Relaxed structures from a DFT study of interstitial Ni in MgF2 (P42/mnm)

They can include metastable forms and reference structures, such as a clean host or a free molecule. Learned potentials proposed many of the starting structures, and made any amorphous part.

A periodic cell (F52Mg26Ni, charge -1, atomic moments summing to 0.9 μB), relaxed in r2SCAN:
79
Lattice="9.2388 0 -3.0447 0 4.6194 -9.1341 4.6194 9.2388 0" pbc="T T T"
F 8.277 5.408 -10.704
Mg 6.95 6.879 -10.677
F 10.221 8.374 -10.661
Mg 11.569 11.548 -10.67
F 10.176 12.962 -10.653
F 8.311 10.133 -10.645
F 8.118 7.561 -9.317
F 3.199 7.853 -9.181
Mg 4.625 9.258 -9.157
F 10.692 10.611 -9.192
F 5.877 10.829 -9.226
F 7.814 12.574 -9.207
Mg 9.254 4.598 -9.134
Mg 4.652 4.654 -9.137
F 1.395 6.047 -9.138
F 6.058 6.014 -9.136
F 10.646 6.025 -9.14
Mg 9.219 9.22 -9.1
F 12.476 12.427 -9.131
F 5.265 8.123 -7.653
F 8.659 10.61 -7.71
F 5.55 3.735 -7.617
F 0.948 3.816 -7.638
F 8.318 5.412 -7.627
F 3.715 5.537 -7.616
Mg 7.084 6.895 -7.62
Mg 2.336 6.957 -7.613
F 10.224 8.377 -7.598
F 3.697 10.133 -7.635
F 12.905 10.111 -7.592
Mg 11.512 11.514 -7.619
Mg 6.943 11.72 -7.641
Ni 7.036 9.296 -7.349
F 7.853 3.186 -6.105
F 3.209 3.306 -6.058
Mg 9.221 4.633 -6.054
Mg 4.65 4.651 -6.091
F 6.059 6.017 -6.098
F 10.648 6.018 -6.072
F 3.214 7.838 -6.056
Mg 9.229 9.177 -6.058
Mg 4.61 9.259 -6.079
F 10.656 10.62 -6.05
F 5.772 10.935 -6.012
F 8.266 7.388 -5.882
Mg 2.314 2.337 -4.565
Mg 6.942 2.31 -4.574
F 5.553 3.724 -4.568
F 10.167 3.713 -4.565
F 3.735 5.545 -4.562
Mg 2.309 6.923 -4.557
Mg 6.957 6.896 -4.561
Mg 11.557 6.926 -4.567
F 12.948 10.14 -4.576
F 0.963 3.785 -4.511
F 8.248 5.361 -4.471
F 5.546 8.325 -4.549
F 10.248 8.391 -4.509
F 8.344 10.171 -4.513
F 1.39 1.422 -3.05
F 6.011 1.422 -3.051
F 10.618 6.039 -3.057
F 12.509 7.798 -3.061
Mg 4.617 9.247 -3.059
F 3.249 3.22 -3.042
F 7.886 3.151 -3.042
Mg 4.636 4.618 -3.046
Mg 9.258 4.583 -3.008
F 6.006 6.039 -3.039
F 3.248 7.816 -3.033
F 7.879 7.827 -3.046
Mg 9.258 9.246 -3.035
F 5.563 8.391 -1.567
F 3.734 0.937 -1.527
Mg 2.312 2.315 -1.536
F 5.58 3.723 -1.526
F 3.687 5.501 -1.548
Mg 6.941 6.955 -1.546
Mg 4.63 9.243 -0.033

A periodic cell (F52Mg26Ni, charge -2), relaxed in r2SCAN with forces of up to 0.11 eV/Å left:
79
Lattice="9.2388 0 -3.0447 0 4.6194 -9.1341 4.6194 9.2388 0" pbc="T T T"
Mg 13.854 13.84 -12.155
F 8.318 5.542 -10.654
Mg 6.896 6.923 -10.664
F 10.191 8.386 -10.67
F 10.122 13.017 -10.679
F 8.291 10.095 -10.639
Mg 11.511 11.595 -10.647
F 10.6 6.179 -9.207
F 10.543 10.72 -9.185
F 7.846 12.467 -9.171
F 12.456 12.512 -9.157
Mg 4.661 4.633 -9.11
Mg 9.268 4.692 -9.141
F 1.382 6.008 -9.138
F 6.118 5.991 -9.077
F 7.862 7.831 -9.147
F 3.234 7.855 -9.13
Mg 4.585 9.249 -9.138
Mg 9.256 9.228 -9.149
F 6.027 10.626 -9.12
F 12.633 9.88 -7.848
Mg 2.338 6.939 -7.682
F 0.945 3.744 -7.604
F 5.496 3.673 -7.642
F 3.709 5.494 -7.593
F 8.404 5.589 -7.593
Mg 6.969 6.938 -7.6
F 5.559 8.328 -7.647
F 10.185 8.363 -7.635
F 3.67 10.145 -7.626
F 8.331 10.124 -7.65
Mg 11.563 11.524 -7.641
Mg 6.962 11.564 -7.621
Ni 9.174 2.355 -6.306
F 3.313 7.749 -6.185
F 6.009 10.62 -6.199
F 3.251 3.185 -6.124
F 7.526 3.501 -6.083
Mg 4.636 4.569 -6.079
Mg 9.443 4.709 -6.087
F 6.034 6.001 -6.111
F 10.682 6.202 -6.085
F 7.873 7.837 -6.09
Mg 4.623 9.227 -6.12
Mg 9.278 9.254 -6.103
F 10.632 10.665 -6.12
F 1.242 4.106 -4.732
F 8.37 10.237 -4.727
Mg 6.934 2.276 -4.564
F 3.732 5.541 -4.579
F 8.369 5.526 -4.601
Mg 6.96 6.884 -4.581
Mg 2.389 6.994 -4.606
F 5.555 8.263 -4.643
Mg 2.152 2.261 -4.519
F 5.506 3.705 -4.521
Mg 11.584 7.053 -4.546
F 10.139 8.41 -4.535
F 10.424 4.009 -4.418
F 12.711 9.928 -4.382
F 3.262 3.168 -3.06
F 6.01 5.997 -3.059
F 7.978 7.611 -3.052
F 3.333 7.849 -3.057
F 5.926 1.465 -3.026
F 7.86 3.224 -3.033
Mg 4.581 4.603 -3.035
Mg 9.26 4.674 -3.045
F 10.598 6.146 -3.023
F 12.511 7.787 -2.963
Mg 4.844 9.259 -3.038
Mg 8.988 9.374 -3.013
F 6.925 9.764 -2.841
Mg 2.167 2.232 -1.665
F 5.552 3.753 -1.502
F 3.71 5.57 -1.524
Mg 6.93 6.897 -1.528
F 5.475 8.204 -1.437
F 3.916 1.142 -1.302

A periodic cell (F52Mg26Ni, charge -2), relaxed in r2SCAN with forces of up to 0.12 eV/Å left:
79
Lattice="9.2388 0 -3.0447 0 4.6194 -9.1341 4.6194 9.2388 0" pbc="T T T"
Mg 11.544 11.474 -10.709
F 8.354 5.535 -10.648
Mg 6.942 6.931 -10.645
F 8.269 10.095 -10.596
F 9.93 8.119 -10.47
F 10.296 13.102 -10.468
Mg 9.256 4.604 -9.134
Mg 4.571 4.716 -9.106
F 1.444 5.909 -9.137
F 6.04 6.041 -9.092
F 10.676 5.976 -9.135
F 3.648 7.32 -9.092
F 7.78 7.855 -9.069
Mg 9.199 9.229 -9.104
Mg 4.634 9.289 -9.081
F 6.097 10.622 -9.089
F 10.643 10.599 -9.136
F 7.845 12.461 -9.14
F 12.467 12.468 -9.119
Mg 4.612 13.828 -9.129
Mg 2.296 6.995 -7.673
Mg 11.538 11.555 -7.655
F 5.5 3.701 -7.622
F 8.341 5.516 -7.627
Mg 6.934 6.917 -7.589
F 10.149 8.335 -7.62
F 8.362 10.169 -7.583
F 12.98 10.159 -7.584
Mg 6.955 11.556 -7.594
F 5.535 12.917 -7.601
F 3.645 5.435 -7.501
F 5.578 8.351 -7.548
F 3.947 10.358 -7.418
F 7.743 3.268 -6.168
F 10.595 6.031 -6.232
F 3.259 3.173 -6.063
Mg 4.641 4.583 -6.071
Mg 9.273 4.567 -6.109
F 6.035 5.997 -6.093
F 7.869 7.83 -6.085
F 3.23 7.865 -6.106
Mg 9.28 9.243 -6.091
F 10.66 10.652 -6.113
Mg 4.666 9.24 -6.043
F 6.139 10.572 -6.048
F 9.871 3.273 -4.823
F 10.252 8.369 -4.677
Mg 2.376 2.238 -4.55
Mg 6.987 2.315 -4.58
F 0.937 3.644 -4.604
F 5.553 3.676 -4.574
F 3.749 5.523 -4.574
F 8.342 5.477 -4.62
Mg 2.33 6.931 -4.605
Mg 6.981 6.896 -4.58
F 5.52 8.252 -4.566
F 12.968 10.126 -4.581
Mg 11.497 6.8 -4.545
F 8.409 10.087 -4.546
F 6.071 1.365 -3.052
F 3.302 3.148 -3.108
F 6.15 5.935 -3.115
F 7.785 7.85 -3.059
F 3.188 7.861 -3.095
F 6.101 10.483 -3.109
F 7.824 3.237 -3.038
Mg 4.666 4.598 -3.043
Mg 9.302 4.654 -3.012
F 12.433 7.865 -3.049
Mg 9.382 9.043 -3.021
Mg 4.622 9.185 -3.038
F 10.073 6.677 -2.877
F 4.079 5.845 -1.711
F 3.712 0.775 -1.626
Mg 2.346 2.206 -1.548
F 5.577 3.731 -1.512
Mg 6.92 6.894 -1.534
F 5.526 8.29 -1.514
Ni 2.349 4.489 -0.617

A periodic cell (F128Mg64Ni, charge +2, atomic moments summing to 2 μB), relaxed in r2SCAN:
193
Lattice="-9.2388 -9.2388 0 9.2388 -9.2388 0 0 -9.2388 12.1788" pbc="T T T"
F -1.369 -15.297 0
Mg -0.028 -13.824 -0.001
Mg 4.621 -13.843 0
F -3.252 -12.42 0
F 1.384 -12.449 0.001
F -5.85 -10.806 0.003
Ni -6.929 -9.239 0.001
Mg 4.624 -9.25 0
Mg 8.878 -9.157 0.001
F 6.088 -7.878 0.002
F -3.193 -7.785 -0.001
F 1.387 -7.824 0.001
F -6.023 -6.041 0.001
F -1.393 -6.005 0
F 3.234 -6.028 -0.001
Mg 4.647 -4.654 0
Mg -0.002 -4.635 0
F -3.227 -3.234 0
F 1.403 -3.198 -0.001
F -1.428 -1.454 0.001
F -8.197 -10.038 1.339
F -5.663 -8.44 1.34
Mg -2.328 -16.138 1.549
F -3.688 -14.76 1.52
F 0.892 -14.705 1.532
F -5.511 -13.012 1.532
F -0.929 -12.955 1.52
F 3.686 -12.976 1.525
Mg -2.288 -11.575 1.547
Mg 6.905 -11.59 1.536
Mg 2.303 -11.538 1.52
F 5.556 -10.151 1.518
F 0.893 -10.148 1.509
F -0.936 -8.328 1.518
F 3.727 -8.326 1.51
Mg -2.285 -6.89 1.536
Mg 2.317 -6.936 1.52
F -3.72 -5.526 1.52
F 0.932 -5.502 1.525
F -0.901 -3.715 1.521
F -0.935 -17.562 1.599
Mg 2.303 -15.984 1.588
Mg -6.921 -11.734 1.586
F -3.684 -10.153 1.598
F 1.431 -17.071 2.993
F 1.388 -12.449 3.039
F 7.904 -10.651 3.003
F -6.051 -10.647 2.992
F 3.228 -10.643 3.031
Mg -0.002 -9.238 3.035
Mg 4.622 -9.239 3.033
F -3.288 -7.825 3.003
F 1.392 -7.833 3.031
F 3.232 -6.028 3.04
Mg 0.001 -18.444 3.104
F -3.222 -17.068 3.051
F -1.395 -15.251 3.056
F 3.262 -15.269 3.081
Mg -4.596 -13.89 3.07
Mg -0.023 -13.826 3.07
Mg 4.635 -13.836 3.061
F -3.224 -12.463 3.054
F 6.029 -12.456 3.055
F -7.881 -12.447 3.08
F -1.396 -10.649 3.053
Mg -4.622 -9.273 3.103
F -1.411 -6.023 3.055
Mg -0.016 -4.642 3.06
F 5.551 -10.142 4.544
F -0.933 -8.335 4.545
F 0.932 -19.366 4.563
F -0.901 -17.556 4.589
F 3.685 -17.591 4.563
Mg -2.313 -16.166 4.583
Mg 2.31 -16.167 4.604
F -3.701 -14.766 4.587
F 0.912 -14.775 4.553
F 5.529 -14.767 4.566
F 8.328 -12.95 4.566
F -5.532 -12.941 4.553
F -0.918 -12.949 4.587
F 3.703 -12.945 4.564
Mg -6.932 -11.551 4.604
Mg -2.306 -11.551 4.584
Mg 2.308 -11.542 4.553
Mg 6.947 -11.541 4.566
F -3.718 -10.161 4.589
F 0.914 -10.141 4.554
F 3.707 -8.336 4.553
Mg -2.33 -6.938 4.567
Mg 2.313 -6.935 4.553
F 0.917 -5.533 4.564
F 1.395 -21.698 6.102
F -1.389 -19.873 6.081
F 3.222 -19.878 6.098
Mg -0.002 -18.473 6.12
Mg 4.618 -18.484 6.12
F -3.231 -17.083 6.097
F 1.395 -17.079 6.098
F -6.015 -15.258 6.077
F -1.398 -15.268 6.1
F 3.223 -15.259 6.102
Mg 0.001 -13.869 6.094
Mg -4.621 -13.848 6.094
Mg 4.617 -13.848 6.084
F 1.394 -12.457 6.077
F -3.222 -12.449 6.101
F 6.018 -12.45 6.077
F -1.388 -10.633 6.097
F 3.223 -10.637 6.079
Mg 0 -9.233 6.059
Mg 4.621 -9.243 6.058
F -3.233 -7.845 6.081
F 1.398 -7.84 6.08
F -1.399 -6.029 6.077
Mg 0.001 -4.63 6.084
F -0.919 -22.189 7.591
Mg -2.307 -20.79 7.595
Mg 2.305 -20.782 7.625
F -3.719 -19.401 7.588
F 0.912 -19.38 7.625
F -5.552 -17.591 7.616
F -0.933 -17.574 7.635
F 3.704 -17.576 7.624
Mg -6.928 -16.166 7.575
Mg -2.329 -16.176 7.612
Mg 2.31 -16.175 7.625
Mg 6.924 -16.166 7.594
F -8.328 -14.777 7.624
F -3.709 -14.767 7.612
F 0.916 -14.772 7.614
F 5.536 -14.768 7.591
F -0.912 -12.95 7.612
F -5.537 -12.946 7.614
F 3.706 -12.941 7.625
Mg 2.308 -11.55 7.575
Mg -2.291 -11.54 7.612
F -3.687 -10.143 7.633
F 0.933 -10.126 7.615
F -0.902 -8.317 7.59
Mg -0.024 -23.066 9.108
F -3.225 -21.704 9.122
F 1.386 -21.689 9.139
F -1.399 -19.887 9.127
F 3.226 -19.884 9.148
Mg -4.62 -18.513 9.074
Mg -0.004 -18.478 9.145
Mg 4.62 -18.479 9.143
F 1.391 -17.074 9.147
F 6.014 -17.068 9.125
F -5.978 -15.27 9.098
F -1.411 -15.261 9.123
F 3.23 -15.268 9.14
F 7.843 -15.255 9.124
Mg -0.017 -13.88 9.117
Mg 4.641 -13.891 9.108
Mg -4.604 -13.837 9.118
F -3.21 -12.455 9.123
F 1.355 -12.446 9.097
Mg 0.001 -9.206 9.075
F -7.807 -17.072 9.187
F -3.286 -17.067 9.175
F -1.332 -10.653 9.175
F 3.187 -10.646 9.186
F 0.891 -23.945 10.646
Mg -2.292 -20.818 10.629
F -3.684 -19.393 10.579
F 8.303 -17.565 10.579
Mg -2.287 -16.127 10.642
Mg 6.907 -16.142 10.631
Mg -6.937 -15.984 10.592
F 3.726 -13.012 10.647
Mg 2.315 -11.732 10.591
Mg -2.335 -11.588 10.642
F -0.932 -22.196 10.657
F 3.686 -22.215 10.653
Mg 2.301 -20.781 10.659
F 0.892 -19.39 10.669
F 5.554 -19.389 10.66
F -0.938 -17.565 10.661
F 3.725 -17.568 10.669
Mg 2.315 -16.178 10.659
F -3.72 -14.763 10.658
F 5.548 -14.762 10.658
F 0.932 -14.741 10.653
F -0.901 -12.952 10.658
F -5.663 -17.679 10.841
F 1.044 -10.039 10.841
F 1.23 -26.149 12.177
F 3.232 -19.893 12.178
F -1.469 -19.839 12.175
Mg -4.259 -18.56 12.177
Mg -0.005 -18.467 12.177

A periodic cell (F128Mg64Ni), relaxed in r2SCAN:
193
Lattice="-9.2388 -9.2388 0 9.2388 -9.2388 0 0 -9.2388 12.1788" pbc="T T T"
F 1.297 -16.954 0.001
F -1.399 -15.26 0.001
F 3.201 -15.232 0.001
Mg 0.008 -13.867 0
F -3.222 -12.455 0.001
F 1.404 -12.469 0
F -5.896 -10.786 0.003
F 7.709 -10.667 0.001
F -1.407 -10.624 0
F 3.211 -10.641 0
Mg 9.084 -9.354 0.001
Ni -6.919 -9.253 0.003
Mg 0.008 -9.233 0
Mg 4.611 -9.245 0.001
Mg -4.458 -9.127 -0.001
F 6.026 -7.854 0
F -3.089 -7.81 -0.001
F 1.409 -7.838 0.001
F -1.388 -5.984 0.001
F 3.214 -6.011 -0.001
Mg -4.615 -4.63 0
Mg -0.004 -4.609 0.001
Mg 4.61 -4.611 0
F -3.232 -3.255 0
F 1.416 -3.246 -0.001
F -0.93 -17.586 1.523
Mg -2.316 -16.166 1.521
F -3.713 -14.769 1.517
F 0.919 -14.763 1.534
F -5.541 -12.962 1.537
F 3.712 -12.955 1.527
F -0.906 -12.95 1.518
Mg -2.303 -11.551 1.521
Mg 2.311 -11.553 1.523
Mg 6.89 -11.576 1.548
F 0.908 -10.157 1.521
F 5.495 -10.169 1.527
F -3.687 -10.131 1.523
F -0.877 -8.311 1.528
F 3.711 -8.322 1.523
Mg -2.272 -6.904 1.548
Mg 2.31 -6.925 1.523
F -3.711 -5.539 1.538
F 0.906 -5.525 1.528
F -0.91 -3.701 1.538
Mg 2.36 -16.122 1.569
Mg -6.98 -11.598 1.569
F -8.568 -10.372 1.623
F -5.292 -8.108 1.621
F -3.216 -17.083 3.043
F 1.416 -17.107 3.034
F -1.403 -15.256 3.038
Mg -4.62 -13.861 3.046
Mg 0.001 -13.857 3.045
F -3.216 -12.46 3.038
F 1.403 -12.463 3.047
F -6.035 -10.615 3.034
F -1.401 -10.637 3.044
F 3.214 -10.636 3.043
Mg 0.005 -9.239 3.045
Mg 4.617 -9.24 3.046
F 1.405 -7.842 3.043
F 3.217 -6.016 3.048
Mg -0.036 -18.493 3.067
F 3.192 -15.209 3.099
Mg 4.619 -13.86 3.06
F -7.811 -12.51 3.1
F 6.01 -12.48 3.067
F 7.754 -10.617 3.08
Mg -4.587 -9.227 3.067
F -3.138 -7.863 3.08
F -1.391 -6 3.068
Mg 0 -4.619 3.06
F 0.896 -19.401 4.578
F -0.908 -17.558 4.578
F 3.721 -17.557 4.577
Mg -2.31 -16.165 4.562
Mg 2.301 -16.179 4.582
F -3.712 -14.772 4.561
F 0.895 -14.784 4.569
F 5.526 -14.781 4.577
F -5.513 -12.933 4.569
F -0.906 -12.943 4.561
F 3.72 -12.935 4.582
F 8.332 -12.936 4.577
Mg -2.311 -11.551 4.564
Mg 6.911 -11.554 4.587
Mg -6.921 -11.54 4.583
Mg 2.314 -11.546 4.564
F -3.714 -10.158 4.579
F 0.909 -10.156 4.564
F 5.504 -10.161 4.578
F -0.885 -8.32 4.576
F 3.713 -8.32 4.564
Mg -2.294 -6.927 4.587
Mg 2.306 -6.931 4.564
F 0.898 -5.543 4.582
Mg -0.001 -23.092 6.095
F -1.411 -19.872 6.1
F 3.209 -19.862 6.095
Mg -4.62 -18.47 6.085
Mg 0 -18.485 6.095
Mg 4.616 -18.471 6.095
F -3.209 -17.083 6.08
F 1.409 -17.095 6.093
F -6.028 -15.254 6.082
F 3.21 -15.254 6.1
F -1.404 -15.245 6.077
F 7.835 -15.247 6.102
Mg -4.619 -13.864 6.085
Mg -0.001 -13.852 6.085
Mg 4.619 -13.865 6.095
F -7.831 -12.464 6.099
F -3.216 -12.47 6.079
F 1.408 -12.462 6.08
F 6.022 -12.472 6.103
F -1.409 -10.633 6.081
F 3.21 -10.622 6.087
Mg 0.002 -9.246 6.085
F 1.41 -7.855 6.085
F -3.211 -7.846 6.1
F -0.908 -22.185 7.619
Mg -2.31 -20.791 7.618
Mg 2.312 -20.786 7.616
F -3.711 -19.397 7.603
F 0.906 -19.397 7.617
F -5.517 -17.555 7.603
F -0.885 -17.556 7.603
F 3.71 -17.561 7.616
Mg -6.939 -16.178 7.598
Mg -2.292 -16.163 7.593
Mg 2.305 -16.171 7.616
Mg 6.928 -16.166 7.617
F -8.346 -14.785 7.611
F -3.713 -14.78 7.604
F 0.898 -14.782 7.597
F 5.525 -14.774 7.619
F -5.518 -12.935 7.599
F -0.907 -12.936 7.603
F 3.724 -12.933 7.611
Mg -2.327 -11.551 7.593
Mg 2.317 -11.538 7.598
F -3.735 -10.159 7.603
F 0.897 -10.16 7.604
F -0.906 -8.319 7.601
Mg 0 -23.098 9.135
F -3.216 -21.7 9.143
F 1.402 -21.704 9.133
F -1.403 -19.873 9.136
F 3.213 -19.877 9.136
Mg -4.584 -18.462 9.113
Mg 0.002 -18.476 9.134
Mg 4.614 -18.48 9.134
F -7.822 -17.105 9.148
F -3.136 -17.099 9.1
F 1.404 -17.08 9.136
F 6.021 -17.083 9.136
F 3.216 -15.255 9.133
F 7.835 -15.258 9.142
F -6.048 -15.207 9.081
F -1.391 -15.237 9.112
Mg -4.62 -13.859 9.12
Mg 0 -13.857 9.12
Mg 4.618 -13.859 9.134
F -3.228 -12.479 9.113
F 1.426 -12.507 9.08
F -1.484 -10.614 9.1
F 3.204 -10.61 9.145
Mg -0.035 -9.251 9.113
F 0.919 -24.001 10.646
F -5.292 -17.344 10.558
Mg -6.878 -16.121 10.611
Mg -2.271 -16.141 10.632
F -3.71 -14.776 10.643
F 3.697 -12.958 10.644
F -0.91 -12.94 10.642
Mg -2.348 -11.574 10.633
Mg 2.258 -11.594 10.61
F 0.669 -10.37 10.557
F -0.907 -22.188 10.662
F 3.714 -22.192 10.652
Mg -2.304 -20.79 10.659
Mg 2.309 -20.793 10.657
F -3.687 -19.369 10.654
F 0.908 -19.396 10.657
F 5.496 -19.407 10.652
F 3.71 -17.561 10.658
F 8.31 -17.584 10.659
F -0.876 -17.547 10.653
Mg 2.308 -16.165 10.657
Mg 6.922 -16.166 10.659
F 0.907 -14.763 10.652
F 5.525 -14.767 10.662

A periodic cell (F128Mg64Ni, charge -2), relaxed in r2SCAN:
193
Lattice="-9.2388 -9.2388 0 9.2388 -9.2388 0 0 -9.2388 12.1788" pbc="T T T"
F -1.406 -15.229 0
F 3.194 -15.181 0.004
Mg 4.62 -13.857 0.004
F -3.041 -12.552 0.001
F 5.998 -12.46 0.007
F 1.41 -12.445 0.001
F 3.207 -10.624 0.006
Mg 0.015 -9.212 0
Mg 4.613 -9.229 -0.001
F -3.169 -7.887 0
F 1.426 -7.825 0
F -1.409 -6.011 0.003
F 3.219 -5.973 0.007
Mg 0.01 -4.597 0.004
F 1.429 -3.253 0.016
F 1.068 -16.69 0.057
Ni -6.949 -9.147 0.404
F -0.99 -17.584 1.531
Mg -2.336 -16.129 1.506
F -3.731 -14.736 1.51
F -0.867 -12.918 1.537
F 3.716 -12.921 1.534
Mg -2.285 -11.547 1.519
Mg 2.304 -11.544 1.534
Mg 6.924 -11.533 1.543
Mg -6.829 -11.424 1.461
F 5.493 -10.152 1.532
F 0.918 -10.136 1.526
F -0.882 -8.309 1.528
F 3.706 -8.319 1.525
Mg -2.332 -6.947 1.527
Mg 2.333 -6.888 1.526
F -3.71 -5.518 1.54
F 0.892 -5.543 1.533
F -0.937 -3.708 1.528
Mg 2.322 -16.084 1.561
F 0.954 -14.652 1.596
F -3.633 -10.116 1.556
F -5.642 -13.055 1.695
F -8.662 -10.404 1.676
F -5.296 -7.966 1.751
Mg -0.045 -18.466 3.047
F -1.405 -15.234 3.047
Mg -4.608 -9.212 3.038
Mg 0.005 -9.223 3.046
Mg 4.615 -9.224 3.049
F 1.41 -7.839 3.046
F -1.395 -5.994 3.049
Mg 0.015 -4.589 3.037
F -3.239 -17.054 3.054
F 1.352 -17.032 3.085
F 3.154 -15.134 3.127
Mg -4.612 -13.885 3.068
Mg -0.004 -13.82 3.073
Mg 4.617 -13.844 3.052
F -7.828 -12.476 3.088
F -3.205 -12.464 3.051
F 6.01 -12.463 3.061
F 1.4 -12.418 3.085
F -5.963 -10.642 3.15
F -1.373 -10.637 3.06
F 3.213 -10.618 3.055
F 7.714 -10.584 3.115
F -3.117 -7.871 3.107
F 3.242 -6.07 3.096
F 0.889 -19.389 4.581
F -0.922 -17.553 4.59
F 3.719 -17.527 4.59
Mg -2.303 -16.157 4.561
Mg 2.294 -16.153 4.575
F -3.701 -14.773 4.594
F 5.528 -14.765 4.572
F 0.889 -14.745 4.601
F -5.528 -12.972 4.607
F -0.915 -12.924 4.591
F 3.732 -12.905 4.582
F 8.322 -12.939 4.577
Mg -6.936 -11.562 4.557
Mg 6.905 -11.552 4.59
Mg -2.322 -11.536 4.56
Mg 2.32 -11.524 4.594
F 5.495 -10.156 4.584
F -3.693 -10.129 4.582
F 0.916 -10.134 4.573
F -0.878 -8.307 4.583
F 3.703 -8.332 4.581
Mg -2.285 -6.911 4.577
Mg 2.298 -6.937 4.585
F 0.898 -5.539 4.574
F 1.399 -21.697 6.102
F -1.406 -19.879 6.104
F 3.212 -19.872 6.086
Mg -4.617 -18.466 6.092
Mg 0.001 -18.486 6.085
Mg 4.61 -18.466 6.074
F -3.202 -17.072 6.084
F 1.392 -17.078 6.086
F 6.027 -17.069 6.097
F -6.03 -15.265 6.107
F -1.398 -15.232 6.08
F 3.202 -15.244 6.097
F 7.839 -15.241 6.097
Mg -9.234 -13.851 6.084
Mg -4.631 -13.869 6.104
Mg 4.61 -13.857 6.082
Mg 0.002 -13.83 6.11
F -3.233 -12.463 6.076
F 6.028 -12.474 6.102
F 1.405 -12.442 6.101
F -1.418 -10.63 6.085
F 3.212 -10.618 6.115
Mg -0.002 -9.241 6.091
F 1.401 -7.845 6.104
F -0.898 -22.189 7.611
Mg -2.304 -20.802 7.623
Mg 2.32 -20.774 7.605
F -3.691 -19.4 7.579
F 0.918 -19.378 7.609
F 3.69 -17.576 7.591
F -5.502 -17.548 7.588
F -0.872 -17.547 7.594
Mg -6.934 -16.182 7.642
Mg 2.286 -16.179 7.604
Mg 6.93 -16.157 7.615
Mg -2.27 -16.141 7.599
F -8.338 -14.78 7.593
F -3.712 -14.774 7.615
F 0.892 -14.773 7.614
F 5.537 -14.769 7.583
F -5.524 -12.937 7.614
F -0.936 -12.939 7.61
F 3.723 -12.941 7.58
Mg -2.353 -11.555 7.593
F -3.75 -10.151 7.593
F 0.888 -10.146 7.59
F -0.921 -8.31 7.589
Mg 2.312 -11.538 7.658
Mg 0.029 -23.104 9.129
F -3.208 -21.711 9.135
F 1.41 -21.679 9.115
F -1.363 -19.89 9.115
F 3.209 -19.859 9.132
Mg -4.556 -18.465 9.098
Mg 0.006 -18.466 9.133
Mg 4.606 -18.458 9.126
F -7.854 -17.108 9.134
F -3.098 -17.11 9.059
F 1.403 -17.077 9.143
F 5.994 -17.052 9.124
F 3.255 -15.34 9.073
F -6.072 -15.212 9.118
F -1.393 -15.229 9.136
F 7.831 -15.241 9.13
Mg -4.643 -13.878 9.143
Mg 4.614 -13.892 9.102
Mg 0.011 -13.82 9.15
F -3.249 -12.477 9.119
F 1.384 -12.454 9.09
F -1.538 -10.592 9.069
F 3.243 -10.597 9.128
Mg -0.059 -9.247 9.113
F -5.239 -17.314 10.45
F 3.5 -13.14 10.437
F 0.593 -10.405 10.48
F 0.958 -23.97 10.611
F -0.852 -22.175 10.64
F -3.597 -19.359 10.58
F 5.484 -19.394 10.643
F 8.263 -17.571 10.627
Mg -2.339 -11.55 10.634
F 3.722 -22.159 10.655
Mg -2.269 -20.802 10.659
Mg 2.309 -20.784 10.656
F 0.919 -19.38 10.655
F -0.882 -17.552 10.651
F 3.703 -17.556 10.658
Mg -6.897 -16.271 10.713
Mg -2.326 -16.188 10.653
Mg 2.335 -16.117 10.657
Mg 6.9 -16.125 10.669
F -3.708 -14.766 10.653
F 0.891 -14.777 10.652
F 5.509 -14.725 10.665
F -0.943 -12.947 10.661
Mg 2.351 -11.379 10.78
Mg -4.761 -22.829 12.148
F -5.289 -20.76 12.05
Mg -4.634 -18.594 12.132
Mg -0.062 -9.339 12.14
Mg 0.041 -23.129 12.177
F -1.364 -19.86 12.177
F 7.707 -19.862 12.165
F 5.997 -17.066 12.172
